Computed values

formula	symmetry	case	measured	method	remark	result
PbSn₂Se₃	#11	-	-	DFT-LDA	doubtful: it includes the strain energy of another functional's geometry	formation energy -0.41 eV/atom
hexagonal close-packed argon	-	at p = 2 GPa	Ar (solid, Fm-3m) at ambient pressure: electron mass 0.5 m_e (from Wannier series of Xe impurity, impurity exciton spectra)	DFT-LDA	-	electron effective mass 0.46 m_e
CoPtPd5	R3m	-	-	DFT (r2SCAN)	-	density 12.86 g/cm³; mean distance to the nearest neighbour 2.674 Å; lattice constant a 2.735 Å; lattice constant c 47.00 Å; mean distance from the Pd site to its 12 nearest neighbours 2.746 Å
c-zirconium(IV) nitride	-	-	a = 6.74 Å (powder), density 7.15 g/cm³ (cubic (c-Zr3N4))	DFT (r2SCAN)	-	lattice constant a 6.776 Å; density 7.038 g/cm³; mean distance to the nearest neighbour 2.219 Å
Co4Cu3Pd	P-6m2	-	-	MACE-MPA-0 (machine-learned potential)	-	shear modulus (Hill average) 64.78 GPa; Young's modulus (Hill average) 171.8 GPa; elastic constant C11 283.4 GPa; elastic constant C12 158.4 GPa; elastic constant C13 85.95 GPa; elastic constant C33 266.1 GPa
wurtzite ZnTe	P63mc	-	ZnTe (cubic (Td), F-43m): electron mass 0.12 m_e (single crystal)	HSE12s	-	electron effective mass 0.12 m_e
Y₂Mn₃RuSi₄	#115	-	-	DFT (PBEsol)	-	lattice constant a 3.897 Å; lattice constant c 10.18 Å; density 5.970 g/cm³; mean distance to the nearest neighbour 2.484 Å
alpha-nickel molybdate	-	under biaxial strain of +2.4% in the (001) plane, other dimensions fixed	-	r2SCAN+rVV10	doubtful	electron effective mass 1.88 m_e